Relaxed structures from a DFT study of Cu on Mo's site in MoTe2 (P63/mmc)

They can include metastable forms and reference structures, such as a clean host or a free molecule. Learned potentials proposed many of the starting structures, and made any amorphous part.

A periodic cell (CuMo37Te76, charge +3), relaxed in r2SCAN+rVV10 with forces of up to 0.12 eV/Å left:
114
Lattice="-12.3977 -9.2029 0 -14.1688 6.1353 0 -7.0844 0 -14.1809" pbc="T T T"
Te -15.914 -5.091 -12.513
Te -28.304 -2.055 -12.497
Te -24.796 -2.056 -12.456
Te -10.683 -2.072 -12.485
Te -21.267 -1.983 -12.509
Te -17.723 -2.01 -12.518
Te -15.956 1.022 -12.454
Te -12.476 0.999 -12.52
Te -21.273 4.062 -12.513
Te -17.704 4.075 -12.491
Te -26.591 -5.107 -12.411
Te -23.021 -5.13 -12.433
Te -14.193 -2.054 -12.399
Te -26.564 1.001 -12.439
Te -23.037 1.021 -12.44
Te -19.485 1.027 -12.406
Te -19.459 -5.013 -12.343
Te -8.945 0.946 -12.34
Te -17.786 -8.122 -12.09
Mo -21.304 -3.918 -10.654
Mo -15.736 -7.055 -10.646
Cu -20.05 -6.845 -10.64
Mo -28.411 -4.058 -10.643
Mo -24.786 -4.078 -10.644
Mo -14.196 -4.149 -10.646
Mo -17.535 -3.958 -10.648
Mo -8.892 -1.232 -10.642
Mo -26.565 -1.059 -10.643
Mo -19.485 -1.076 -10.647
Mo -23.023 -1.039 -10.647
Mo -16.02 -1.013 -10.648
Mo -12.381 -0.978 -10.645
Mo -14.165 2.005 -10.648
Mo -10.819 1.985 -10.65
Mo -24.808 2.055 -10.644
Mo -21.289 2.089 -10.645
Mo -17.68 2.078 -10.641
Mo -19.497 4.898 -10.642
Te -17.801 -8.114 -9.204
Te -19.462 -5.002 -8.951
Te -23.016 -5.127 -8.865
Te -14.193 -2.053 -8.893
Te -8.958 0.944 -8.947
Te -19.486 1.023 -8.884
Te -14.192 4.093 -8.882
Te -15.916 -5.091 -8.781
Te -12.396 -5.131 -8.849
Te -28.31 -2.051 -8.79
Te -24.791 -2.058 -8.834
Te -10.685 -2.073 -8.804
Te -21.267 -1.985 -8.788
Te -17.724 -2.012 -8.778
Te -23.037 1.018 -8.85
Te -15.951 1.021 -8.838
Te -12.476 1.002 -8.774
Te -21.275 4.061 -8.774
Te -17.707 4.076 -8.795
Te -19.477 -7.158 -5.363
Te -15.948 -7.162 -5.359
Te -12.396 -7.156 -5.358
Te -24.795 -4.092 -5.357
Te -21.254 -4.086 -5.358
Te -17.711 -4.093 -5.354
Te -14.165 -4.087 -5.352
Te -10.623 -4.094 -5.351
Te -23.026 -1.018 -5.351
Te -19.484 -1.019 -5.351
Te -15.937 -1.024 -5.358
Te -12.401 -1.028 -5.353
Te -8.861 -1.018 -5.359
Te -5.311 -1.01 -5.356
Te -21.254 2.04 -5.36
Te -17.71 2.042 -5.358
Te -14.169 2.05 -5.352
Te -10.624 2.047 -5.362
Te -15.934 5.11 -5.352
Mo -14.17 -8.178 -3.564
Mo -23.025 -5.112 -3.56
Mo -19.484 -5.115 -3.563
Mo -15.937 -5.115 -3.562
Mo -12.397 -5.116 -3.558
Mo -8.852 -5.111 -3.551
Mo -24.8 -2.045 -3.563
Mo -21.256 -2.042 -3.557
Mo -17.709 -2.045 -3.563
Mo -14.173 -2.045 -3.556
Mo -10.625 -2.045 -3.56
Mo -7.086 -2.047 -3.57
Mo -19.481 1.029 -3.56
Mo -15.94 1.019 -3.562
Mo -12.396 1.025 -3.564
Mo -8.851 1.029 -3.564
Mo -5.316 1.029 -3.555
Mo -17.709 4.092 -3.563
Mo -14.164 4.093 -3.554
Te -15.938 -7.158 -1.761
Te -12.397 -7.162 -1.762
Te -24.791 -4.082 -1.76
Te -21.252 -4.091 -1.767
Te -17.709 -4.091 -1.767
Te -14.168 -4.091 -1.76
Te -10.628 -4.091 -1.763
Te -7.078 -4.083 -1.762
Te -23.034 -1.03 -1.759
Te -19.48 -1.018 -1.768
Te -15.944 -1.022 -1.762
Te -12.397 -1.019 -1.768
Te -8.85 -1.02 -1.771
Te -5.317 -1.025 -1.773
Te -17.708 2.045 -1.765
Te -14.166 2.041 -1.765
Te -10.625 2.042 -1.768
Te -7.088 2.05 -1.762
Te -15.942 5.117 -1.766

A periodic cell (CuMo17Te36, charge +3), relaxed in r2SCAN+rVV10 with forces of up to 0.25 eV/Å left:
54
Lattice="10.6266 0 0 5.3133 9.2029 0 0 0 14.1809" pbc="T T T"
Te 5.312 0.952 1.622
Te 8.903 7.168 1.617
Te 12.334 7.161 1.621
Te 7.108 4.046 1.783
Te 3.527 4.056 1.769
Te 5.308 7.112 1.763
Te 8.809 0.92 1.875
Te 10.638 4.163 1.87
Te 1.756 0.974 2.061
Cu 10.26 2.233 3.55
Mo 3.792 2.01 3.561
Mo 6.9 1.952 3.561
Mo 5.303 5.071 3.563
Mo 8.781 5.294 3.56
Mo 12.492 5.294 3.562
Mo 7.202 7.891 3.562
Mo 14.042 7.951 3.562
Mo 10.609 8.173 3.562
Te 1.76 0.97 5.066
Te 8.817 0.925 5.24
Te 10.633 4.158 5.248
Te 7.112 4.042 5.338
Te 3.525 4.053 5.356
Te 5.311 7.109 5.362
Te 5.312 0.952 5.5
Te 8.905 7.164 5.505
Te 12.337 7.159 5.501
Te 10.628 2.046 8.847
Te 5.317 5.111 8.847
Te 3.534 2.046 8.852
Te 7.088 2.05 8.852
Te 8.853 5.111 8.855
Te 12.404 5.107 8.856
Te 7.08 8.192 8.851
Te 10.628 8.188 8.872
Te 14.177 8.183 8.855
Mo 5.317 1.043 10.645
Mo 8.866 1.034 10.647
Mo 3.556 4.095 10.648
Mo 7.085 4.097 10.649
Mo 10.632 4.086 10.646
Mo 5.323 7.155 10.644
Mo 8.85 7.162 10.646
Mo 12.416 7.16 10.643
Mo 1.769 1.034 10.651
Te 3.537 2.049 12.443
Te 7.089 2.049 12.443
Te 5.317 5.113 12.448
Te 8.856 5.109 12.438
Te 12.403 5.11 12.437
Te 7.08 8.187 12.441
Te 10.632 8.181 12.415
Te 14.177 8.181 12.437
Te 10.627 2.047 12.451

A periodic cell (CuMo37Te76, charge +3), relaxed in r2SCAN+rVV10:
114
Lattice="-12.3977 -9.2029 0 -14.1688 6.1353 0 -7.0844 0 -14.1809" pbc="T T T"
Te -15.928 -5.117 -12.487
Te -28.313 -2.079 -12.494
Te -10.696 -2.091 -12.49
Te -21.274 -2.005 -12.506
Te -17.73 -2.028 -12.505
Te -12.48 0.978 -12.51
Te -21.283 4.049 -12.486
Te -17.703 4.056 -12.495
Te -26.594 -5.127 -12.393
Te -23.034 -5.142 -12.436
Te -24.806 -2.07 -12.443
Te -14.198 -2.069 -12.386
Te -26.574 0.986 -12.426
Te -23.049 1.002 -12.43
Te -19.493 1.006 -12.396
Te -15.963 1.005 -12.446
Te -19.477 -5.05 -12.313
Te -8.952 0.938 -12.303
Te -17.768 -8.164 -12.115
Mo -15.738 -7.099 -10.632
Cu -19.86 -6.975 -10.632
Mo -14.202 -4.162 -10.633
Mo -28.421 -4.078 -10.632
Mo -24.785 -4.092 -10.631
Mo -17.557 -3.972 -10.635
Mo -21.338 -3.934 -10.644
Mo -8.93 -1.261 -10.631
Mo -26.582 -1.077 -10.632
Mo -23.023 -1.059 -10.638
Mo -19.497 -1.097 -10.638
Mo -16.025 -1.025 -10.637
Mo -12.377 -1.001 -10.633
Mo -24.815 2.05 -10.633
Mo -14.173 1.976 -10.636
Mo -10.846 1.998 -10.64
Mo -21.297 2.061 -10.636
Mo -17.688 2.068 -10.633
Mo -19.473 4.874 -10.632
Te -17.781 -8.162 -9.155
Te -19.478 -5.042 -8.963
Te -8.959 0.939 -8.966
Te -14.199 -2.068 -8.882
Te -19.493 1.004 -8.876
Te -14.196 4.072 -8.874
Te -23.028 -5.141 -8.84
Te -15.931 -5.115 -8.781
Te -12.405 -5.149 -8.839
Te -28.317 -2.078 -8.771
Te -24.8 -2.07 -8.825
Te -10.698 -2.091 -8.776
Te -21.272 -2.008 -8.773
Te -17.732 -2.027 -8.769
Te -23.045 0.997 -8.84
Te -15.96 1.005 -8.826
Te -12.478 0.979 -8.76
Te -21.283 4.046 -8.781
Te -17.705 4.053 -8.771
Te -19.478 -7.158 -5.342
Te -15.946 -7.162 -5.339
Te -12.396 -7.157 -5.34
Te -24.796 -4.092 -5.338
Te -21.253 -4.089 -5.338
Te -17.711 -4.092 -5.338
Te -14.166 -4.086 -5.336
Te -10.623 -4.094 -5.332
Te -23.025 -1.019 -5.333
Te -19.483 -1.019 -5.333
Te -15.937 -1.022 -5.337
Te -12.4 -1.026 -5.332
Te -8.858 -1.017 -5.34
Te -5.311 -1.013 -5.339
Te -21.255 2.039 -5.341
Te -17.711 2.042 -5.336
Te -10.624 2.045 -5.342
Te -14.17 2.051 -5.334
Te -15.935 5.109 -5.334
Mo -7.087 -2.049 -3.551
Mo -14.168 -8.178 -3.546
Mo -23.026 -5.112 -3.541
Mo -19.481 -5.116 -3.544
Mo -15.937 -5.113 -3.543
Mo -12.398 -5.116 -3.541
Mo -8.852 -5.113 -3.533
Mo -24.799 -2.045 -3.544
Mo -21.256 -2.043 -3.538
Mo -17.709 -2.046 -3.543
Mo -14.172 -2.046 -3.536
Mo -10.624 -2.045 -3.54
Mo -19.483 1.028 -3.54
Mo -15.939 1.021 -3.541
Mo -12.399 1.026 -3.543
Mo -8.851 1.028 -3.543
Mo -5.315 1.027 -3.537
Mo -17.71 4.092 -3.543
Mo -14.166 4.093 -3.534
Te -21.251 -4.092 -1.75
Te -8.85 -1.022 -1.751
Te -5.318 -1.026 -1.754
Te -15.937 -7.158 -1.744
Te -12.397 -7.161 -1.745
Te -24.792 -4.082 -1.74
Te -17.708 -4.093 -1.747
Te -14.167 -4.092 -1.742
Te -10.629 -4.092 -1.744
Te -7.081 -4.085 -1.741
Te -23.033 -1.03 -1.74
Te -19.48 -1.02 -1.748
Te -15.944 -1.022 -1.744
Te -12.397 -1.019 -1.749
Te -17.71 2.045 -1.746
Te -14.168 2.044 -1.743
Te -10.627 2.044 -1.749
Te -7.085 2.049 -1.743
Te -15.942 5.119 -1.746

A periodic cell (CuMo37Te76, charge -2, net moment 1 μB), relaxed in r2SCAN+rVV10:
114
Lattice="-12.3977 -9.2029 0 -14.1688 6.1353 0 -7.0844 0 -14.1809" pbc="T T T"
Te -17.562 -8.261 -12.507
Te -28.273 -2.082 -12.5
Te -10.7 -2.099 -12.485
Te -8.996 0.936 -12.521
Te -12.432 0.993 -12.496
Te -21.256 4.069 -12.48
Te -17.636 4.053 -12.497
Te -26.521 -5.122 -12.411
Te -22.957 -5.084 -12.391
Te -16.007 -5.099 -12.372
Te -14.197 -2.06 -12.41
Te -24.764 -2.039 -12.413
Te -21.23 -2.009 -12.419
Te -17.723 -2.009 -12.44
Te -26.597 0.998 -12.427
Te -23.042 1.034 -12.44
Te -19.467 1.039 -12.415
Te -15.927 1.023 -12.439
Te -19.472 -5.247 -12.112
Cu -19.481 -7.952 -10.903
Mo -15.764 -7.203 -10.653
Mo -8.933 -1.13 -10.709
Mo -10.773 2.04 -10.656
Mo -21.269 2.066 -10.658
Mo -19.4 5.001 -10.711
Mo -28.33 -4.088 -10.648
Mo -24.761 -4.081 -10.62
Mo -14.174 -4.106 -10.621
Mo -21.259 -3.956 -10.555
Mo -17.715 -3.926 -10.561
Mo -26.567 -1.049 -10.629
Mo -23.006 -0.974 -10.627
Mo -19.463 -0.994 -10.607
Mo -15.959 -0.987 -10.626
Mo -12.399 -1.017 -10.647
Mo -24.831 2.042 -10.638
Mo -14.151 2.008 -10.637
Mo -17.666 2.075 -10.638
Te -17.768 -8.119 -9.059
Te -8.795 1.087 -9.06
Te -15.967 -5.134 -8.853
Te -14.177 -2.049 -8.851
Te -19.479 1.082 -8.857
Te -21.254 4.124 -8.904
Te -14.15 4.079 -8.86
Te -23.001 -5.124 -8.83
Te -12.409 -5.131 -8.833
Te -28.294 -2.088 -8.788
Te -24.768 -2.032 -8.836
Te -10.644 -2.043 -8.838
Te -21.254 -1.946 -8.777
Te -17.698 -1.946 -8.759
Te -15.929 1.045 -8.827
Te -12.414 0.993 -8.803
Te -23.031 1.066 -8.842
Te -17.693 4.109 -8.831
Te -19.473 -4.9 -8.664
Te -19.48 -7.154 -5.351
Te -21.256 -4.083 -5.356
Te -17.699 -4.085 -5.353
Te -8.857 -1.02 -5.352
Te -10.619 2.04 -5.353
Te -15.941 -7.157 -5.344
Te -12.398 -7.16 -5.339
Te -24.795 -4.09 -5.345
Te -14.168 -4.089 -5.347
Te -10.632 -4.09 -5.345
Te -23.029 -1.019 -5.342
Te -19.482 -1.018 -5.347
Te -15.932 -1.022 -5.341
Te -12.398 -1.029 -5.344
Te -5.314 -1.017 -5.35
Te -21.259 2.045 -5.348
Te -17.713 2.044 -5.345
Te -14.168 2.046 -5.347
Te -15.938 5.111 -5.343
Mo -23.021 -5.115 -3.551
Mo -19.477 -5.101 -3.56
Mo -7.086 -2.043 -3.554
Mo -12.396 1.021 -3.553
Mo -8.851 1.022 -3.551
Mo -14.17 -8.182 -3.544
Mo -15.933 -5.107 -3.544
Mo -12.399 -5.11 -3.545
Mo -8.862 -5.108 -3.546
Mo -24.794 -2.046 -3.543
Mo -21.254 -2.041 -3.55
Mo -17.708 -2.043 -3.549
Mo -14.165 -2.049 -3.542
Mo -10.625 -2.046 -3.547
Mo -19.486 1.025 -3.548
Mo -15.937 1.024 -3.547
Mo -5.315 1.025 -3.547
Mo -17.714 4.091 -3.55
Mo -14.168 4.087 -3.547
Te -15.942 -7.153 -1.75
Te -24.791 -4.097 -1.751
Te -21.248 -4.09 -1.758
Te -7.088 -4.087 -1.75
Te -19.48 -1.021 -1.753
Te -8.851 -1.023 -1.753
Te -5.318 -1.022 -1.753
Te -17.714 2.044 -1.753
Te -10.623 2.04 -1.757
Te -7.084 2.056 -1.757
Te -12.398 -7.157 -1.744
Te -17.71 -4.087 -1.75
Te -14.161 -4.093 -1.736
Te -10.633 -4.089 -1.74
Te -23.023 -1.019 -1.748
Te -15.939 -1.022 -1.747
Te -12.395 -1.022 -1.749
Te -14.165 2.041 -1.749
Te -15.942 5.108 -1.749

A periodic cell (CuMo37Te76, charge -2, net moment 1 μB), relaxed in r2SCAN+rVV10:
114
Lattice="-12.3977 -9.2029 0 -14.1688 6.1353 0 -7.0844 0 -14.1809" pbc="T T T"
Te -17.544 -8.272 -12.52
Te -28.24 -2.096 -12.52
Te -10.691 -2.089 -12.486
Te -17.731 -1.998 -12.461
Te -12.414 0.997 -12.49
Te -8.98 0.959 -12.491
Te -17.634 4.048 -12.494
Te -21.255 4.073 -12.479
Te -26.516 -5.131 -12.416
Te -22.973 -5.08 -12.4
Te -16.033 -5.109 -12.353
Te -14.193 -2.059 -12.414
Te -24.76 -2.037 -12.414
Te -21.231 -2.022 -12.408
Te -26.598 1.003 -12.433
Te -23.039 1.038 -12.441
Te -19.474 1.038 -12.421
Te -15.924 1.017 -12.434
Te -19.482 -5.245 -12.126
Cu -19.452 -7.915 -10.896
Mo -15.745 -7.258 -10.674
Mo -28.314 -4.089 -10.652
Mo -8.929 -1.127 -10.701
Mo -21.265 2.068 -10.657
Mo -19.402 5.007 -10.712
Mo -24.765 -4.082 -10.619
Mo -14.171 -4.104 -10.626
Mo -21.298 -3.984 -10.552
Mo -17.762 -3.888 -10.567
Mo -26.566 -1.044 -10.633
Mo -23.007 -0.969 -10.626
Mo -19.454 -0.992 -10.609
Mo -15.962 -1.003 -10.628
Mo -12.395 -1.013 -10.645
Mo -24.832 2.045 -10.641
Mo -14.14 2.003 -10.637
Mo -17.674 2.066 -10.64
Mo -10.768 2.071 -10.643
Te -8.797 1.106 -9.066
Te -17.748 -8.126 -9.048
Te -15.999 -5.153 -8.895
Te -14.177 -2.053 -8.851
Te -19.482 1.08 -8.853
Te -21.248 4.127 -8.898
Te -14.151 4.073 -8.858
Te -23.024 -5.112 -8.805
Te -12.413 -5.129 -8.834
Te -28.282 -2.094 -8.784
Te -24.771 -2.027 -8.839
Te -21.254 -1.953 -8.787
Te -10.642 -2.042 -8.834
Te -15.926 1.037 -8.834
Te -12.409 0.994 -8.8
Te -23.03 1.07 -8.841
Te -17.689 4.106 -8.838
Te -19.489 -4.898 -8.669
Te -17.701 -1.936 -8.745
Te -19.48 -7.155 -5.351
Te -21.258 -4.084 -5.355
Te -17.701 -4.087 -5.354
Te -8.857 -1.021 -5.35
Te -10.62 2.04 -5.353
Te -15.94 -7.157 -5.346
Te -12.397 -7.159 -5.339
Te -24.797 -4.089 -5.344
Te -14.168 -4.091 -5.347
Te -10.632 -4.09 -5.343
Te -23.029 -1.02 -5.339
Te -19.483 -1.018 -5.345
Te -15.932 -1.022 -5.34
Te -12.397 -1.029 -5.342
Te -5.314 -1.019 -5.349
Te -21.259 2.045 -5.346
Te -17.713 2.045 -5.344
Te -14.168 2.046 -5.345
Te -15.939 5.11 -5.342
Mo -23.023 -5.116 -3.55
Mo -19.478 -5.103 -3.56
Mo -7.086 -2.044 -3.552
Mo -12.396 1.021 -3.552
Mo -8.851 1.022 -3.551
Mo -14.17 -8.181 -3.545
Mo -15.935 -5.108 -3.545
Mo -12.4 -5.111 -3.543
Mo -8.862 -5.109 -3.544
Mo -14.166 -2.051 -3.542
Mo -24.794 -2.047 -3.541
Mo -21.254 -2.042 -3.548
Mo -17.708 -2.044 -3.55
Mo -10.624 -2.046 -3.545
Mo -19.487 1.026 -3.547
Mo -15.938 1.024 -3.546
Mo -5.314 1.025 -3.548
Mo -17.714 4.091 -3.548
Mo -14.169 4.088 -3.545
Te -15.941 -7.153 -1.751
Te -21.249 -4.092 -1.757
Te -17.71 -4.087 -1.751
Te -19.479 -1.021 -1.753
Te -8.851 -1.022 -1.752
Te -5.317 -1.022 -1.753
Te -17.713 2.044 -1.752
Te -10.623 2.04 -1.756
Te -7.083 2.055 -1.757
Te -12.398 -7.157 -1.743
Te -24.792 -4.098 -1.749
Te -14.162 -4.094 -1.736
Te -10.634 -4.09 -1.737
Te -7.09 -4.088 -1.748
Te -23.023 -1.021 -1.746
Te -15.939 -1.023 -1.747
Te -12.396 -1.022 -1.749
Te -14.165 2.041 -1.748
Te -15.942 5.111 -1.748

A periodic cell (CuMo37Te76, charge -2, net moment 1 μB), relaxed in r2SCAN+rVV10:
114
Lattice="-12.3977 -9.2029 0 -14.1688 6.1353 0 -7.0844 0 -14.1809" pbc="T T T"
Te -23.052 -5.105 -12.456
Te -19.504 -4.92 -12.501
Te -10.665 -2.057 -12.456
Te -17.724 -1.957 -12.517
Te -21.279 -1.944 -12.491
Te -12.452 0.989 -12.488
Te -8.94 0.968 -12.451
Te -15.992 -5.199 -12.365
Te -26.569 -5.137 -12.421
Te -28.304 -2.091 -12.449
Te -14.198 -2.074 -12.411
Te -24.79 -2.04 -12.43
Te -26.594 1.001 -12.429
Te -15.934 1.02 -12.433
Te -23.049 1.061 -12.421
Te -19.486 1.056 -12.411
Te -21.229 4.098 -12.416
Te -17.7 4.087 -12.41
Te -17.805 -8.15 -12.183
Cu -20.256 -6.653 -10.833
Mo -21.325 -3.933 -10.693
Mo -17.696 -3.889 -10.667
Mo -10.761 2.019 -10.681
Mo -15.828 -7.303 -10.586
Mo -28.315 -4.1 -10.613
Mo -24.794 -4.093 -10.649
Mo -14.182 -4.124 -10.626
Mo -8.88 -1.153 -10.629
Mo -26.558 -1.045 -10.629
Mo -23.019 -0.99 -10.638
Mo -19.487 -1.018 -10.646
Mo -15.981 -1.022 -10.635
Mo -12.408 -1.011 -10.64
Mo -24.847 2.048 -10.628
Mo -17.673 2.034 -10.626
Mo -14.153 2.002 -10.632
Mo -21.272 2.068 -10.62
Mo -19.457 5.008 -10.572
Te -19.48 -5.119 -9.011
Te -8.753 1.034 -9.034
Te -16.01 -5.162 -8.89
Te -23.01 -5.117 -8.891
Te -14.194 -2.063 -8.857
Te -19.486 1.031 -8.851
Te -12.424 -5.136 -8.826
Te -28.26 -2.096 -8.771
Te -24.774 -2.056 -8.845
Te -10.67 -2.054 -8.816
Te -21.261 -2.005 -8.822
Te -17.738 -1.988 -8.782
Te -23.053 1.041 -8.838
Te -15.923 1.008 -8.826
Te -12.398 1.002 -8.808
Te -17.667 4.048 -8.796
Te -21.262 4.076 -8.794
Te -14.139 4.063 -8.842
Te -17.57 -8.293 -8.705
Te -15.937 -7.157 -5.353
Te -19.477 -7.159 -5.347
Te -12.395 -7.155 -5.336
Te -24.795 -4.087 -5.344
Te -21.253 -4.089 -5.344
Te -17.713 -4.091 -5.349
Te -14.173 -4.091 -5.343
Te -10.627 -4.092 -5.337
Te -23.026 -1.024 -5.339
Te -19.487 -1.021 -5.339
Te -15.939 -1.02 -5.342
Te -12.397 -1.024 -5.343
Te -8.855 -1.018 -5.346
Te -5.312 -1.03 -5.348
Te -21.256 2.038 -5.339
Te -17.713 2.043 -5.341
Te -10.618 2.049 -5.348
Te -14.167 2.052 -5.341
Te -15.936 5.112 -5.339
Mo -12.393 1.027 -3.551
Mo -5.306 1.019 -3.553
Mo -14.17 -8.177 -3.545
Mo -23.027 -5.109 -3.545
Mo -19.479 -5.111 -3.548
Mo -15.944 -5.112 -3.545
Mo -12.4 -5.108 -3.541
Mo -8.856 -5.12 -3.538
Mo -24.793 -2.047 -3.54
Mo -21.257 -2.045 -3.541
Mo -17.712 -2.045 -3.548
Mo -14.17 -2.043 -3.546
Mo -10.625 -2.042 -3.545
Mo -7.085 -2.049 -3.545
Mo -19.483 1.022 -3.541
Mo -15.939 1.026 -3.545
Mo -8.852 1.026 -3.546
Mo -17.711 4.088 -3.544
Mo -14.162 4.095 -3.54
Te -12.397 -1.017 -1.752
Te -8.851 -1.02 -1.751
Te -7.077 2.045 -1.753
Te -15.941 -7.158 -1.748
Te -12.397 -7.157 -1.743
Te -24.791 -4.086 -1.733
Te -21.252 -4.095 -1.747
Te -17.712 -4.09 -1.746
Te -14.174 -4.087 -1.747
Te -10.626 -4.089 -1.745
Te -7.087 -4.093 -1.743
Te -23.029 -1.031 -1.731
Te -19.482 -1.025 -1.747
Te -15.942 -1.019 -1.75
Te -5.314 -1.024 -1.75
Te -17.71 2.045 -1.745
Te -14.164 2.046 -1.747
Te -10.625 2.047 -1.75
Te -15.939 5.116 -1.747

A periodic cell (CuMo17Te36, charge -2, net moment 1 μB), relaxed in r2SCAN+rVV10 with forces of up to 0.10 eV/Å left:
54
Lattice="10.6266 0 0 5.3133 9.2029 0 0 0 14.1809" pbc="T T T"
Te 5.339 0.978 1.595
Te 12.377 7.213 1.635
Te 8.905 7.2 1.682
Te 1.811 0.971 1.809
Te 3.468 4.055 1.831
Te 7.105 4.092 1.78
Te 10.605 4.166 1.792
Te 5.324 7.13 1.753
Te 8.887 1.035 1.907
Mo 3.734 1.901 3.539
Mo 6.887 1.995 3.541
Cu 10.6 2.039 3.542
Mo 5.314 5.105 3.542
Mo 8.844 5.273 3.547
Mo 12.347 5.329 3.545
Mo 14.085 8.033 3.542
Mo 7.166 8.066 3.539
Mo 10.675 8.239 3.542
Te 1.797 0.985 5.25
Te 8.886 1.04 5.176
Te 3.47 4.051 5.253
Te 7.103 4.092 5.306
Te 10.601 4.185 5.324
Te 5.325 7.134 5.329
Te 8.899 7.21 5.402
Te 5.337 0.981 5.486
Te 12.377 7.218 5.452
Te 3.539 2.045 8.83
Te 7.091 2.048 8.836
Te 10.631 2.05 8.838
Te 5.308 5.107 8.833
Te 8.854 5.112 8.825
Te 12.395 5.111 8.825
Te 7.079 8.179 8.829
Te 14.178 8.185 8.834
Te 10.622 8.18 8.855
Mo 1.782 1.021 10.631
Mo 5.317 1.039 10.634
Mo 8.861 1.027 10.631
Mo 3.537 4.089 10.632
Mo 7.089 4.095 10.631
Mo 10.629 4.109 10.632
Mo 5.318 7.157 10.633
Mo 8.842 7.151 10.632
Mo 12.413 7.154 10.629
Te 3.538 2.045 12.435
Te 7.094 2.049 12.43
Te 10.631 2.05 12.425
Te 5.308 5.107 12.431
Te 8.852 5.111 12.437
Te 12.396 5.112 12.436
Te 7.082 8.18 12.434
Te 10.624 8.174 12.41
Te 14.175 8.183 12.426

A periodic cell (CuMo37Te76, charge -2, net moment 1 μB), relaxed in r2SCAN+rVV10 with forces of up to 0.12 eV/Å left:
114
Lattice="-12.3977 -9.2029 0 -14.1688 6.1353 0 -7.0844 0 -14.1809" pbc="T T T"
Te -28.255 -2.09 -12.493
Te -10.677 -2.06 -12.473
Te -21.245 -1.958 -12.474
Te -17.715 -1.96 -12.501
Te -12.416 0.995 -12.492
Te -17.645 4.073 -12.478
Te -26.527 -5.129 -12.416
Te -22.993 -5.104 -12.415
Te -15.994 -5.14 -12.38
Te -14.184 -2.054 -12.41
Te -24.761 -2.033 -12.427
Te -26.588 1.009 -12.435
Te -15.92 1.028 -12.438
Te -23.04 1.065 -12.426
Te -19.471 1.067 -12.412
Te -21.248 4.114 -12.422
Te -17.653 -8.216 -12.346
Te -19.489 -5.04 -12.343
Te -8.849 1.026 -12.326
Mo -15.749 -7.256 -10.637
Cu -19.519 -7.19 -10.636
Mo -28.31 -4.093 -10.636
Mo -24.767 -4.077 -10.636
Mo -14.172 -4.11 -10.634
Mo -21.303 -3.911 -10.633
Mo -17.705 -3.875 -10.634
Mo -8.943 -1.144 -10.635
Mo -26.547 -1.041 -10.635
Mo -22.996 -0.975 -10.636
Mo -19.463 -0.996 -10.635
Mo -15.97 -1.004 -10.635
Mo -12.394 -1.005 -10.635
Mo -14.136 2 -10.636
Mo -10.777 2.026 -10.637
Mo -24.845 2.059 -10.634
Mo -21.263 2.078 -10.636
Mo -17.655 2.074 -10.636
Mo -19.375 4.982 -10.637
Te -17.663 -8.208 -8.938
Te -22.995 -5.105 -8.857
Te -15.994 -5.143 -8.891
Te -19.491 -5.025 -8.907
Te -14.184 -2.055 -8.857
Te -8.851 1.028 -8.946
Te -19.47 1.068 -8.86
Te -14.13 4.074 -8.856
Te -12.418 -5.128 -8.833
Te -28.256 -2.09 -8.78
Te -10.677 -2.06 -8.797
Te -24.759 -2.034 -8.843
Te -21.245 -1.956 -8.796
Te -17.715 -1.96 -8.769
Te -15.919 1.029 -8.834
Te -12.416 0.996 -8.781
Te -23.038 1.065 -8.845
Te -21.246 4.115 -8.848
Te -17.645 4.074 -8.794
Te -19.477 -7.158 -5.352
Te -15.939 -7.159 -5.35
Te -17.71 -4.09 -5.352
Te -8.857 -1.022 -5.351
Te -10.622 2.046 -5.352
Te -12.395 -7.156 -5.333
Te -24.797 -4.088 -5.342
Te -21.255 -4.086 -5.349
Te -14.171 -4.091 -5.342
Te -10.629 -4.092 -5.337
Te -23.028 -1.022 -5.337
Te -19.484 -1.019 -5.34
Te -15.936 -1.02 -5.339
Te -12.399 -1.027 -5.339
Te -5.31 -1.021 -5.347
Te -21.258 2.041 -5.341
Te -17.712 2.045 -5.34
Te -14.169 2.051 -5.339
Te -15.936 5.112 -5.337
Mo -19.479 -5.109 -3.554
Mo -8.852 1.023 -3.553
Mo -14.171 -8.179 -3.542
Mo -23.026 -5.111 -3.546
Mo -15.941 -5.113 -3.546
Mo -12.4 -5.108 -3.539
Mo -8.859 -5.115 -3.539
Mo -24.792 -2.048 -3.538
Mo -21.256 -2.043 -3.543
Mo -17.71 -2.046 -3.548
Mo -14.17 -2.047 -3.541
Mo -10.624 -2.045 -3.544
Mo -7.085 -2.045 -3.55
Mo -19.484 1.025 -3.542
Mo -15.939 1.025 -3.542
Mo -12.396 1.025 -3.55
Mo -5.309 1.024 -3.548
Mo -17.71 4.092 -3.543
Mo -14.166 4.094 -3.538
Te -21.25 -4.094 -1.752
Te -12.396 -1.019 -1.75
Te -8.851 -1.02 -1.753
Te -5.316 -1.022 -1.751
Te -10.622 2.043 -1.755
Te -7.082 2.048 -1.756
Te -15.939 -7.157 -1.744
Te -12.397 -7.157 -1.742
Te -24.791 -4.091 -1.737
Te -17.711 -4.091 -1.749
Te -14.17 -4.092 -1.739
Te -10.63 -4.088 -1.738
Te -7.088 -4.089 -1.746
Te -23.026 -1.026 -1.735
Te -19.48 -1.023 -1.75
Te -15.942 -1.021 -1.747
Te -17.711 2.046 -1.747
Te -14.165 2.045 -1.744
Te -15.941 5.117 -1.74
